| Compound | Space group | System | lab value | Method | Remark | Result |
|---|---|---|---|---|---|---|
| Ge3Si7 | R3m | +0.75% biaxial strain in the (0001) plane | - | AM05 | - | calculated direct band gap 0.943 eV |
| CsKH₂Cl₄ | I422 | - | - | LDA | - | lowest Γ-point phonon frequency excluding acoustic modes (imaginary reported as negative) 40.37 1/cm |
| Y₂HfTi₃Ir₄ | C222 | uniaxially strained by -0.8% along [100] | - | PBEsol | - | volume 19.3 Å³/atom |
| Li₃As | P6₃/mmc | - | - | r2SCAN | - | calculated E_gap 1.01 eV |
| CaBiN | Pmmn | - | - | rev-vdW-DF2 | doubtful | density of states N(E) averaged over approximately E_F ± 0.2 eV 0.186 states/eV per atom |
| rock-salt MgTe | - | under biaxial strain of +1.5% in the (001) plane, other dimensions fixed | - | LDA | - | strain energy per atom 3.971 meV/atom; direction-averaged in-plane stress σ_ip (positive for tension) 1.822 GPa |
| LaPdSi | I41md | - | - | r²SCAN+rVV10 | - | calculated E_gap 0.00 eV |
| Nb₃B₄ | Immm | - | - | mBEEF | - | density of states N(E) averaged over approximately E_F ± 0.2 eV 0.292 states/eV per atom |
| LaAgMo₂O₈ | I4̄ | -1.5% (001) biaxial strain | - | r²SCAN+rVV10 | - | calculated E_gap 2.67 eV |
| GaPS₂Se₂ | C2 | - | - | LDA | - | formation energy -0.39 eV atom⁻¹ |
| La₂CoNiS₆ | R3̄ | - | - | PBEsol | - | elastic constant C33 136.4 GPa; elastic constant C44 21.86 GPa; VRH Poisson's ratio 0.409; longitudinal wave speed c_L in a polycrystal 4.960 km s⁻¹; isotropic aggregate V_S 1.949 km s⁻¹; θ_D^el 251.7 K |
| BaSiN₂ | I4̄2d | +2.4% (110) biaxial strain | unstrained BaSiN2 (Cmce): volume = 15.09 Å³/atom (150 K, diffraction) | SOGGA11 | - | volume 14.4 Å³/atom |